KS2O3 (Cc): theory against experiment

Formation energy. Calculations give -1.497 eV/atom with r²SCAN+rVV10 and -1.464 eV/atom with r²SCAN. In the lab it is -1780.7 kJ/mol for K2S4O6, or -1.538 eV/atom (formation enthalpy, 298 K) and -1766 kJ/mol for K2S4O6, or -1.525 eV/atom (formation enthalpy, monoclinic).

Density. Calculations give 2.39 g/cm³ with r²SCAN+rVV10 and 2.28 g/cm³ with r²SCAN. Measurements give 2.296 g/cm³ and 2.29 g/cm³.

Volume. Calculations give 18.34 Å³/atom with r²SCAN and 17.5 Å³/atom with r²SCAN+rVV10. In the lab it is 18.19 Å³/atom (diffraction).